DFT results

PBEsol+D3(BJ) predicts that the (100) surface of SnO2 (I4/m) (5.3 Å film) has an ionization potential of 6.81 eV. Experiment gives SnO2 (P42/mnm) an ionisation energy of 7.9 eV.

HSE06 hybrid DFT predicts that an isolated sheet of BiSbSTe2 (remark: doubtful) has an ionization potential of 6.26 eV.

DFT-LDA predicts that an isolated sheet of SbInSeTe2 (remark: doubtful) has an ionization potential of 5.03 eV.

HSE06@PBE gives 2H-zinc selenide(10-10) surface (10.5 Å film) an ionization potential of 6.34 eV. Experimentally, ZnSe (F-43m) has an ionisation energy of 6.7 eV (approximate value).

rVV10 gives Si2GeSn(11-20) surface (P3m1) (6.2 Å film, hydrogen-capped) an ionization potential of 5.18 eV.

PBE+D3 gives β-gallium(III) oxide(100) surface (17.9 Å film) an ionization potential of 7.02 eV.

r2SCAN meta-GGA gives the (010) surface of ZrHfO4 (Pmmn) (7.1 Å film) an ionization potential of 6.14 eV.

DFT-LDA gives an isolated sheet of GST124 (GeSb2Te4) (R3m) (1 layer) (remark: doubtful) an ionization potential of 5.42 eV.

DFT (PBEsol) gives the (001) face of hafnium diselenide (HfSe2) (P2_1/c) (13.2 Å film) an ionization potential of 5.41 eV.

WC gives the (11-20) surface of MgZnSSe (R3m) (6.0 Å film) an ionization potential of 5.99 eV.

DFT (PBEsol) gives the (10-10) face of Ga3AlIn2N6 (gallium aluminum indium nitride) (P31m) (14.8 Å film) an ionization potential of 5.48 eV.

r2SCAN meta-GGA gives the (100) face of K3AuGe4 (potassium gold germanide) (Pmmn) (13.1 Å film) an ionization potential of 3.06 eV.

HSE06@PBE predicts that the (100) face of HfZrS4 (hafnium zirconium sulfide) (I-4m2) (10.1 Å film) has an ionization potential of 6.67 eV.

RPBE gives GeSiO4(001) surface (C2) (19.0 Å film) an ionization potential of 7.78 eV.

DFT (PBEsol) predicts that rhombohedral bismuth(0001) surface (3.9 Å film) has an ionization potential of 4.69 eV.

HSE06@PBE gives the (10-10) surface of wurtzite AlN (P63mc) (5.4 Å film) an ionization potential of 6.58 eV. As measured, AlN (P63mc) has an ionisation energy of 9.5 eV (air-exposed epitaxial film, unchanged after sputter and anneal, synchrotron ARUPS).

DFT (PBEsol) gives the (001) face of silicon (Si) (8.2 Å film, hydrogen-capped) an ionization potential of 5.13 eV.

PBE0@PBE predicts that PbSnSSe(11-20) surface (R3m) (6.4 Å film) has an ionization potential of 4.99 eV.

DFT (PBEsol) gives the (11-20) surface of InGaP2 (P3m1) (6.0 Å film) an ionization potential of 5.54 eV.

DFT (PBE) gives the (100) face of hafnium titanate (HfTiO4) (Pmn2_1) (5.8 Å film) an ionization potential of 7.69 eV.

SCAN predicts that an isolated sheet of indium monotelluride (InTe) (R3m) (2 layers) (remark: doubtful) has an ionization potential of 5.24 eV.

HSE06@PBE gives monoclinic InGaO3(100) surface (6.5 Å film) an ionization potential of 8.07 eV.

HSE06 hybrid DFT predicts that hexagonal germania(0001) surface (9.6 Å film) has an ionization potential of 9.61 eV.

DFT (PBEsol) predicts that the (10-10) surface of wurtzite GaN (P63mc) (8.4 Å film) has an ionization potential of 5.73 eV. As measured, GaN (P63mc) has an ionisation energy of 7.5 eV (p-type; sum of electron affinity and band gap).

DFT (PBE) predicts that an isolated sheet of SnSb2Te4 (R-3m) (1 layer) has an ionization potential of 4.89 eV.

PBE+D4 gives an isolated sheet of rhombohedral antimony triselenide (2 layers) an ionization potential of 5.16 eV. Experiment gives Sb2Se3 (orthorhombic, Pbnm setting, Pnma) an ionisation energy of 5.13 eV ((100) face, XPS valence band edge and secondary electron cut-off).

PBE+D3(BJ) gives an isolated sheet of MgZnCl4 (magnesium zinc chloride) (P2/m) (1 layer) an ionization potential of 7.90 eV.

RPBE predicts that the (100) surface of Ga2AlSbAs2 (Imm2) (8.3 Å film) has an ionization potential of 4.56 eV.

DFT-LDA predicts that an isolated sheet of Bi5SbTe9 (Cm) (1 layer) has an ionization potential of 5.40 eV.

DFT (PBE) predicts that the (010) face of KSb2 (potassium antimonide) (C2/m) (8.4 Å film) has an ionization potential of 3.91 eV.

rev-vdW-DF2 gives an isolated sheet of SnGeBi4Te8 (C2/m) (2 layers) an ionization potential of 5.08 eV.

r2SCAN+rVV10 predicts that the (100) surface of Mg4ZnO5 (C2/m) (17.2 Å film) has an ionization potential of 4.43 eV.